Calculated properties

Experimentally, K2SnCl6 (P4/mnc) has a volume of 27.61 Å³/atom (diffraction).
Task: estimate the r2SCAN+rVV10 result for K2SnCl6 (P21/c).
Answer: atomic volume 27.0 Å³/atom

Q: What does DFT-r2SCAN give for Y2Ag (Pnma)?
A: The atomic volume is 27.1 Å³/atom.

Q: What does DFT-r2SCAN give for LaIr2Zn2 (P4/mmm)?
A: The atomic volume is 18.9 Å³/atom.

Q: What does DFT-r2SCAN give for Nb4MnRu5 (C2/m)?
A: The atomic volume is 15.4 Å³/atom.

Task: estimate the DFT-r2SCAN result for Sc6Co7Al16 (Fm-3m).
Answer: atomic volume 14.8 Å³/atom

Q: What does r2SCAN+rVV10 give for AcSeI (P4/nmm)?
A: The atomic volume is 37.5 Å³/atom.

Task: estimate the DFT-r2SCAN result for Ca2GdTaO6 (Pc).
Answer: atomic volume 13.2 Å³/atom

Task: estimate the DFT-r2SCAN result for Cu2AsS4 (I-42m).
Answer: atomic volume 20.0 Å³/atom